At the GGA-PBEsol level, FeNi5 (Cmmm) (+4.5% uniaxial strain along [001], other dimensions held) shows a calculated band-gap energy of 0.00 eV.
At the rev-vdW-DF2 level, VPt2Se3Te3 (#156) shows a total magnetic moment per atom of 0.17 μB/atom.
At the GW (G0W0@HSE06) level, BeZnSeTe (Pmm2) shows a calculated band-gap energy of 2.78 eV.
At the r²SCAN+D3(BJ) level, GeH2ClI (#33) (under an applied pressure of 8 GPa) shows a volume per atom of 16.8 Å3/atom.
At the PET-OMat-S (machine-learned potential) level, YNi4Si6 (#121) (remark: without LO-TO splitting) shows a top zone-centre optical mode of 450 cm^-1.
When SrCrO4 (P21/c) is measured, the volume is 14.26 Å³/atom (diffraction). At the GGA-PBEsol level, SrCrO4 (Pnma) shows a volume per atom of 13.8 Å3/atom.
At the PBEsol+DMFT level, CuNi2In (#119) shows a largest screened d-shell local moment in the paramagnetic phase of 0.127 μB, a largest instantaneous d-electron local moment of 0.973 μB and a quasiparticle mass enhancement of 1.493.
Measurements on CdS (wurtzite, P63mc) find a formation enthalpy of -144.3 kJ/mol, or -0.7478 eV/atom (298 K). According to r²SCAN, CdS (#156) has an E_f of -0.80 eV per atom.
According to r²SCAN, Rb5AgO2S (#123) has a conduction-band effective mass of 0.62 m_0.
At the LDA level, MgSc2Ir (#123) shows a near-Fermi-level density of states (DOS, window half-width ≈ 0.2 eV) of 0.624 states/eV per atom and an average Fermi velocity of 3.897 10⁵ m/s.
At the GFN1-xTB (tight binding) level, 1T-NbS2 (P-3m1) shows a volume per atom of 15.3 Å3/atom.
According to MS-B86bl, Ti6SiC2 (P-6) has an E_f of -0.51 eV per atom.
At the OFR2 level, Ti5Al (#189) shows a volume per atom of 16.6 Å3/atom.
Experimentally, unstrained LuVO4 (I41/amd) has a band gap of 3.79 eV (normal-incidence reflectance maximum). At the HSE level, zircon LuVO4 (uniaxial strain ε = +0.5% along [110]) shows a calculated smallest direct gap of 4.446 eV.
At the GGA-PBEsol level, Au2In2Sn (#156) shows a near-Fermi-level density of states (DOS, window half-width ≈ 0.2 eV) of 0.392 states/eV per atom.
At the PBEsol+DMFT level, CoNi5 (#65) shows a largest screened d-shell local moment in the paramagnetic phase of 1.318 μB, a largest instantaneous d-electron local moment of 1.763 μB and a quasiparticle mass enhancement of 2.561.
According to HSE06+BSE, MgMoN2 (P63/mmc) has a 50th-percentile optical transition energy of 4.525 eV.
According to GGA-PBEsol, MnFe3 (#166) has a total magnetic moment per atom of 1.76 μB/atom.
According to HSE, AgHoO2 (#166) (lattice parameters set to NaHoO2 values) has a calculated band-gap energy of 2.54 eV.
According to r²SCAN, Ba3WN3 (#63) has a volume per atom of 22.6 Å3/atom.
At the HISS level, C8H10N2 (#14) shows a calculated band-gap energy of 8.41 eV.
At the rVV10 level, C4H20Cl6Ir2O6 (P-1) (+0.8% biaxial strain in the (001) plane) (remark: doubtful) shows a hole eff. mass (directional harmonic avg.) of 8.285 m_0.
According to GGA-PBEsol, Ti3Mn5Co3Zn (#156) has a near-Fermi-level density of states (DOS, window half-width ≈ 0.4 eV) of 1.168 states/eV per atom, a spin polarization near the Fermi level of -1.11 % and a maximum local spin moment of 1.052 μB.
At the r²SCAN level, MgNbFeAl (#216) shows a volume per atom of 14.4 Å3/atom.